Calculated properties

When Sr4PoS3 in Pm-3m, cubic is calculated with SG4, the relative permittivity ε_r (electronic contribution, averaged over directions) is 5.411, the isotropically averaged refractive index n(λ → ∞) is 2.326 and the birefringence (n_e − n_o) is 0.000.
When Gd_Rh in fcc Rh (site fraction 1/27) is calculated with r²SCAN, the substitutional energy is -0.47 eV.
When the (110) surface of Rb2LiAlH6 in Fm-3m (8.4 Å film) is calculated with HISS, the calculated band gap E_g is 3.42 eV.
We ran HISS+SOC on the (010) surface of WNiAl in Cmmm (14.7 Å film) (remark: doubtful: it includes the strain energy of another functional's geometry) and found that its γ_surf is 3.74 J m-2.
We ran TM on Co6Zn2CdSi3 in Cmmm, orthorhombic and found that its ΔH_f is -0.38 eV/atom.
We ran r²SCAN on Br substituting for S (site 7 of 8) in HfNbSn2S8 in P3m1 (1 in 24) (remark: doubtful: it includes the strain energy of another functional's geometry) and found that its substitutional energy is 0.29 eV.
We ran HSE06 on CaIrB(100) in C2/m, monoclinic (3.5 Å thin film) and found that its workfunction is 3.81 eV.
We ran PBEsol on Hf3TaRu4 in P4/mmm, tetragonal and found that its DOS within ~0.4 eV of E_F is 0.602 states/eV per atom.
Measurements on TaRh3 (Pm-3m) find a volume of 14.38 Å³/atom (diffraction). We ran r2SCAN+D3(BJ) on L12 TaRh3 in Pm-3m and found that its volume is 14.2 Å³/atom.
When neutral V_Ni in Y2CoNiB2N2 in P-4m2, tetragonal (32-site supercell, all Δμ = 0 relative to the elemental phases) is calculated with PBEsol, the defect formation energy is 2.95 eV.
We ran MS2 on neutral Hf_Ti in ordered Hf0.5Ti0.5Mn2 in F-43m, cubic (simulation box of 24 atoms) (remark: doubtful) and found that its DOS within ~0.4 eV of E_F is 0.658 states/eV per atom, its degree of spin polarisation around E_F is -2.89 %, its net spin magnetisation per cell is 12.31 Bohr magnetons and its maximum atom-resolved spin moment is 1.042 Bohr magnetons.
When the (100) surface of NaCuF3 in Pnma (5.6 Å film) is calculated with r²SCAN, the electron affinity χ is 5.42 eV.
When ZrTa2NbN4(110) in P4mm, tetragonal (11.0 Å thin film) is calculated with r2SCAN+D3(BJ)-ATM+SOC (remark: doubtful), the DOS within ~0.2 eV of E_F is 0.307 states/eV per atom.
When Sc3Pt2Ga3 in P-62m, hexagonal is calculated with PBEsol, the DOS within ~0.2 eV of E_F is 0.570 states/eV per atom, the isotropic shear modulus μ (Hill approximation) is 44.19 GPa, the E_Hill is 116.7 GPa, the C11 is 159.5 GPa, the C12 is 93.43 GPa and the C13 is 86.70 GPa.
We ran r²SCAN on LiInF3(010) in P-1, triclinic (9.5 Å thin film) and found that its workfunction is 5.62 eV.
We ran r²SCAN on HfTi3C2N2 in P4mm and found that its DOS within ~0.4 eV of E_F is 0.274 states/eV per atom.
When Sr2CaAu in Pnma is calculated with N12-SX, the DOS within ~0.4 eV of E_F is 0.718 states/eV per atom.
We ran HSE06 on the (11-20) surface of YRhAl4Ge2 in R-3m (8.2 Å film) and found that its DOS within ~0.2 eV of E_F is 0.287 states/eV per atom.
We ran HSE06+D3(BJ) on a 2D sheet of HfZrVS6 in Cm, monoclinic (thickness of 2 layers) and found that its magnetic moment is 0.11 μ_B/atom.
When vanadium incorporated on the Hf sublattice (site 1 of 3) in ordered Hf0.6Ti0.4Se1.8Te0.2 in P3m1, trigonal (site fraction 1/9) is calculated with LDA, the DOS within ~0.4 eV of E_F is 0.331 states/eV per atom, the degree of spin polarisation around E_F is 20.46 %, the net spin magnetisation per cell is 1.278 Bohr magnetons and the maximum atom-resolved spin moment is 1.262 Bohr magnetons.
When Ti2Se(110) in C2/m, monoclinic (9.8 Å thin film) is calculated with MGGAC, the DOS within ~0.2 eV of E_F is 0.868 states/eV per atom.
When S substituting for O in WTlOBr4 in P-1 (1 in 4) is calculated with optB86b-vdW, the DOS within ~0.4 eV of E_F is 0.499 states/eV per atom.
When a thin film exposing the (100) face of BaZnAl3 (around 13 Å in thickness) is calculated with r²SCAN, the workfunction is 3.55 eV.
We ran r²SCAN on In substituting for Sn in Cs2SnCl3Br in I4mm (1 in 5) and found that its net spin magnetisation per cell is 1 Bohr magnetons and its maximum atom-resolved spin moment is 0.322 Bohr magnetons.